First-principles data

We ran r2SCAN meta-GGA on RuMoN2 in R-3m and found that its near-Fermi-level density of states (DOS, window half-width ≈ 0.2 eV) is 0.728 states/eV per atom and its ⟨v_F⟩ is 4.483 10⁵ m/s.
We ran r2SCAN meta-GGA on BaPbSr2Hf4O12 in I4/mmm, #139 (under biaxial strain of +1% in the (001) plane) and found that its average in-plane normal stress (+ tensile, − compressive) is 3.875 GPa.
We ran GW (G0W0 from PBE) on InAlPAs in Pmm2, #25 and found that its calculated band gap is 1.70 eV.
When Li2SrTa2Te7 in I4/mmm, #139 is calculated with PET-MAD-S 1.6 (machine-learned potential) (remark: without LO-TO splitting), the highest Γ-point phonon frequency is 311 cm⁻¹.
We ran vdW-DF2 on lanthanum lutetium oxide in C2/m, #12 and found that its calculated band gap is 3.85 eV. In experiments on LaLuO3 (Pnma), the optical gap is 5.6 eV (at an unstated temperature, on a single crystal).
When Mg2LaNi9 in R-3m, #166 (under biaxial strain of +1% in the (0001) plane) is calculated with DFT (PBEsol), the magnetic moment per atom is 0.18 Bohr magnetons per atom.
When cadmium metastannate in C2/m, #12 (under biaxial strain of -3.6% in the (001) plane) is calculated with DFT (PBE), the calculated minimum direct energy gap is 0.442 eV. When unstrained CdSnO3 (Pnma) is measured, the band gap is 3.0 eV (powder).
When Li2CuBi in Fm-3m, #225 is calculated with PET-MAD-S 1.6 (machine-learned potential) (remark: without LO-TO splitting), the highest Γ-point phonon frequency is 332 cm⁻¹.